We ran r²SCAN on ordered SnS0.2Te0.8 (Imm2) and found that its E_form is -0.3 eV per atom. When Sc5Ru4In (P4/mmm) is calculated with PBEsol, the c33 is 153.3 GPa, the c44 is 51.35 GPa, the VRH Poisson's ratio is 0.307, the isotropic aggregate VP is 5.202 km/s, the polycrystalline transverse sound velocity is 2.743 km/s and the θD from elastic constants is 354.5 K. We ran r²SCAN on NbV2P (Cmcm) (-3% biaxial strain in (001), no Poisson relaxation) and found that its avg. NN distance rNN is 2.369 Å, its minimum distance from V to its nearest neighbors is 2.325 Å and its largest V–ligand distance in the first coordination shell is 2.931 Å. When Ba3SrSn2O6 (P-3m1) is calculated with SevenNet-0 (machine-learned potential) (remark: without LO-TO splitting), the highest phonon wavenumber at q = 0 (without LO–TO splitting) is 621 cm^-1. When Ge3Si3C4 (R3m) is calculated with r²SCAN, the E_form is 0.6 eV per atom. When Ba3NaTa4Ir4 (I4mm) is calculated with r²SCAN, the ρ is 10.05 g/cm3, the avg. NN distance rNN is 2.883 Å, the a is 6.389 Å, the c lattice constant is 15.60 Å and the average distance from the Na site to its 14 nearest neighbors is 3.648 Å. We ran CHGNet 0.3.0 (machine-learned potential) on CdSnS (P3m1) (biaxially strained by -1.2% in the (0001) plane) and found that its total energy per atom referenced to zero strain is 0.638 meV atom⁻¹ and its ⟨σ∥⟩ (tension positive) is -0.302 GPa. We ran CHGNet 0.3.0+D3(BJ) (machine-learned potential) on β-GaS (P63/mmc) (+0.75% uniaxial strain along [11-20]) and found that its total energy per atom referenced to zero strain is 0.262 meV atom⁻¹ and its uniaxial stress (tension positive) is 0.617 GPa. When AgPS (Pnma) (at 0.5 GPa) is calculated with HSE06, the cell volume per atom is 21 A^3/atom. When Mg3Cu4In (I4/mmm) is calculated with r²SCAN, the c33 is 119.8 GPa, the c44 is 75.53 GPa, the VRH Poisson's ratio is 0.251, the isotropic aggregate VP is 5.047 km/s, the polycrystalline transverse sound velocity is 2.911 km/s and the θD from elastic constants is 387.0 K. We ran HISS on UGeSe (I4/mmm) (+1.5% strain along the [001] axis, no transverse cell relaxation) and found that its largest atomic spin magnetic moment is 2.321 μ_B. In the lab, unstrained UGeSe (UGeTe type, I4/mmm) shows an ordered moment of 0.3 μB (for U). When cubic triniobium tin is calculated with rSCAN, the E_form is -0.2 eV per atom. Measurements on NbSn0.3333 (alloy, Pm-3n) find a formation enthalpy of -21.59 kJ/mol (298 K, Knudsen effusion mass spectrometry at high temperature).